optB88-vdW gives YNaSTe (#160) (on the lattice of YInSTe) a calculated energy band gap of 1.4 eV.

TASK predicts that Ti2Os3P2 (#160) has a calculated energy band gap of 0.6 eV.

hybrid DFT (HSE06) predicts that Sc2CoIn (P4/mmm) (-1.5% biaxial strain in the (100) plane, other dimensions held) has a calculated energy band gap of 0.0 eV.

optB88-vdW gives Ti2Sn (I4/mmm) a calculated energy band gap of 0.0 eV.

HSE03 predicts that BaIrSiO6 (#149) (-2% uniaxial strain along [11-20]) (remark: doubtful) has a calculated energy band gap of 0.7 eV.

hybrid DFT (HSE06) predicts that SrZrSeO6 (#149) has a calculated energy band gap of 3.8 eV.

hybrid DFT (HSE06) gives MnIn (#191) (-1% uniaxial strain along [11-20]) a calculated energy band gap of 0.0 eV.

HISS gives ZrSnS2Te2 (#156) (-0.75% uniaxial strain along [11-20]) a calculated energy band gap of 0.0 eV.

r²SCAN+D3(BJ) gives dipotassium diselenide (#194) a calculated energy band gap of 1.3 eV.

hybrid DFT (HSE06) gives Ga3AlSbP3 (#6) a calculated energy band gap of 1.0 eV.

hybrid DFT (HSE06) predicts that Ag2PbSnCl6 (#146) has a calculated energy band gap of 4.1 eV.

hybrid DFT (HSE06) gives Hf4Si3Ge (Pmm2) a calculated energy band gap of 0.0 eV.

hybrid DFT (HSE06) gives CaGa3 (Pm-3m) a calculated energy band gap of 0.0 eV.

DFT (PBEsol) predicts that NbAs (I41md) (+1.2% biaxial strain in the (100) plane) has a calculated energy band gap of 0.0 eV. In experiments on unstrained NbAs (I41md), the band gap is 0 eV (metallic, no gap).

HSE06+D3(BJ) gives CuSiSO2 (#26) (at 1 GPa) (remark: doubtful) a calculated energy band gap of 0.6 eV.

r²SCAN+rVV10 predicts that NiSe6I2 (#2) has a calculated energy band gap of 0.5 eV.

DD-r²SCANH predicts that BaSrCa2S8 (#3) has a calculated energy band gap of 3.4 eV.

r²SCANh gives MgZnTe2 (#26) (-1.2% biaxial strain in the (100) plane) a calculated energy band gap of 2.7 eV.

DFT (PBEsol) gives PbSnSSe (#160) (-3% biaxial strain in the (0001) plane) a calculated energy band gap of 0.0 eV.

hybrid DFT (HSE06) gives zirconium oxide (#137) (-1% uniaxial strain along [001]) a calculated energy band gap of 5.6 eV. As measured, unstrained ZrO2 (tetragonal, P42/nmc) has a band gap of 5.8 eV.

mTASK predicts that BaSrPb4Te6 (#12) has a calculated energy band gap of 2.2 eV.

DD-r²SCANH predicts that Rb2AuCuSe2 (#12) has a calculated energy band gap of 3.1 eV.

HISS gives SrMgAg (P4/nmm) a calculated energy band gap of 0.0 eV.

hybrid DFT (HSE06) predicts that NaSnAs (#156) has a calculated energy band gap of 0.8 eV. In experiments on NaSnAs (P63mc), the band gap is 0.65 eV (powder, diffuse reflectance).